* MgV₂O₄ [I4₁/amd]: TASK near-Fermi-level density of states (DOS, window half-width ≈ 0.4 eV) 0.561 states/eV per atom, maximum site-projected spin moment 1.902 μ_B; vs observed: ordered moment = 0.7 μB (for V, neutron diffraction)
* Hf3Ir2Au3 [P-62m], neutral Hf-on-Ir antisite, 24-atom cell: MS1 (remark: doubtful) near-Fermi-level density of states (DOS, window half-width ≈ 0.4 eV) 0.558 states/eV per atom
* PtNi₅Sn₂ [I4/mmm]: HSE06 near-Fermi-level density of states (DOS, window half-width ≈ 0.4 eV) 0.426 states/eV per atom
* Ti3Nb13 [Amm2], Ta substituting for Nb (site 3 of 7), 1 in 26: OFR2 near-Fermi-level density of states (DOS, window half-width ≈ 0.4 eV) 1.512 states/eV per atom
* Zr₄AsSe₅ [C2/m]: r²SCAN+D3(BJ)-ATM near-Fermi-level density of states (DOS, window half-width ≈ 0.4 eV) 0.378 states/eV per atom
* La2MnIr3P4 [P-4m2], neutral P vacancy (site 1 of 3), 30-atom cell: r2SCAN near-Fermi-level density of states (DOS, window half-width ≈ 0.4 eV) 0.437 states/eV per atom, electron spin polarization in an energy window around EF 6.40 %, net μ_spin per cell 10.47 μ_B, maximum site-projected spin moment 3.633 μ_B
* Ti₂WMoSe₈ [Imm2], point defect As_Se (site 3 of 4), substituted fraction x = 1/16: optB88-vdW near-Fermi-level density of states (DOS, window half-width ≈ 0.4 eV) 0.298 states/eV per atom
* AmCl₃ [P6₃/m], neutral point defect Oᵢ, simulation box of 24 atoms: HSE06 (remark: doubtful) near-Fermi-level density of states (DOS, window half-width ≈ 0.4 eV) 0.000 states/eV per atom
* LiYbS₂ [R3̄m], point defect Te_S, substituted fraction x = 1/14: HSE06 near-Fermi-level density of states (DOS, window half-width ≈ 0.4 eV) 0.599 states/eV per atom
* RhCo₂Pt [P4/mmm]: r2SCAN near-Fermi-level density of states (DOS, window half-width ≈ 0.4 eV) 0.847 states/eV per atom, electron spin polarization in an energy window around EF -55.18 %, maximum site-projected spin moment 2.197 μ_B
* La₃Sn₄Bi [I4/mcm]: HSE03 near-Fermi-level density of states (DOS, window half-width ≈ 0.4 eV) 0.490 states/eV per atom
* MgCu₆Al [P6̄m2], neutral point defect V_Cu (site 2 of 2), simulation box of 24 atoms: HSE06 near-Fermi-level density of states (DOS, window half-width ≈ 0.4 eV) 0.206 states/eV per atom